compound & symmetry & method & volume [Å^3/atom] & measured \\
\hline
cristobalite-type BPO4 & I-4 & r2SCAN & 10.5 & volume = 10.38 Å³/atom (diffraction) \\
Nb8Ta7CrS8 & #99 & r²SCAN+rVV10 & 16.7 & - \\